AgTlI2 (I4/mcm), at 4 GPa
functional: optPBE-vdW
volume per atom: 31 A^3/atom
lab value: AgTlI2 (I4/mcm) at ambient pressure: volume 33.30 Å³/atom (diffraction)

MgYZnGa intermetallic (F-43m, no. 216), fixed MgYAuGa cell
functional: HSE06
electronic density of states near the Fermi level (within about 0.2 eV): 0.209 states/eV per atom
mean Fermi speed: 6.615 10⁵ m/s

fluorite CdF2, -1.5% strain applied along the [111] axis
functional: r2SCAN
unit cell dimension a: 5.399 Å
density: 6.351 g/cm^3
⟨dNN⟩: 2.314 Å
minimum first-shell coordination distance d_min of Cd: 2.314 Å
longest center-to-vertex distance in the Cd coordination polyhedron: 2.346 Å
average transverse strain: 0.609 %
lab value: unstrained CdF2 (Fm-3m): density 6.33 g/cm³ (298 K); unstrained CdF2 (fluorite, Fm-3m): a = 5.411 Å

MgZn2S2Te (Imm2)
functional: BEEF-vdW
formation energy from the elements: -0.9 eV per atom

Ni3AgN (Pm-3m), +3% biaxial strain in the (001) plane
functional: PBEsol
volume per atom: 11 A^3/atom

Mn2FeGa (F-43m), -2% biaxial strain in the (001) plane
functional: LDA
remark: doubtful
theoretical energy band gap: 0.0 eV

VTaCN (P-6m2, no. 187)
functional: PBEsol
bulk resistivity × MFP, directional mean: 8.306 10⁻¹⁶ Ω m²
in-plane ρ0 × λ (⊥ c): 12.08 10⁻¹⁶ Ω m²
c-axis resistivity scaling figure of merit (ρ0λ): 5.112 10⁻¹⁶ Ω m²
Hill-averaged Poisson ratio: 0.332
longitudinal acoustic velocity (polycrystalline average): 6.642 km s⁻¹
polycrystalline transverse sound velocity: 3.332 km s⁻¹

PdNi2ZnCd2 intermetallic (I4mm, no. 107)
functional: rev-vdW-DF2
remark: doubtful: it includes the strain energy of another functional's geometry
mixing energy relative to PdNi2Zn3 and PdNi2Cd3 in the P4/mmm structure: 29.71 meV/atom

Hf2Sn (P63/mmc)
functional: r2SCAN
volume per atom: 21 A^3/atom

zirconium tungsten nitride (ZrWN2) (P-6m2, no. 187)
functional: HSE06
remark: doubtful: it includes the strain energy of another functional's geometry
formation energy from the elements: -0.7 eV per atom

Ba5N2S2 (C2/m, no. 12)
functional: DD-RSH-CAM
theoretical energy band gap: 1.8 eV

barium indium oxide (Ba3In2O6) (I4/mmm, no. 139), +4.5% shear, axes [110] and [001]
functional: HSE06
lowest ω_opt(Γ) (< 0 if imaginary): 57.47 cm^-1

LaCu2Sn3 intermetallic (P6/mmm, no. 191)
functional: LDA
remark: without LO-TO splitting
maximum zone-center phonon frequency (no LO-TO splitting): 198 cm^-1

rock-salt ScSe (Fm-3m)
functional: LDA
volume per atom: 19 A^3/atom
lab value: volume 20.09 Å³/atom (diffraction)

La4Se3O4 (Amm2), -2.4% biaxial strain in the (010) plane
functional: HSE06
theoretical energy band gap: 1.8 eV
lab value: unstrained La4Se3O4 (Amm2): band gap 1.89 eV (diffuse reflectance)

Mg2Zn3O5 (I4/mmm)
functional: PET-OMAD-S+D3(BJ) (machine-learned potential)
isotropic average of the lattice thermal conductivity tensor at 300 K: 12.40 W/m·K
κ_lat ⊥ c at 300 K: 13.53 W/m·K
Tr(κL)/3 at 300 K with zero isotopic mass variance: 12.63 W/m·K